In the lab, unstrained CsCl (Pm-3m) shows a band gap of 8.3 eV. HSE06@PBE gives CsCl (Fm-3m) (on the lattice of RbCl) a calculated band gap of 6.26 eV.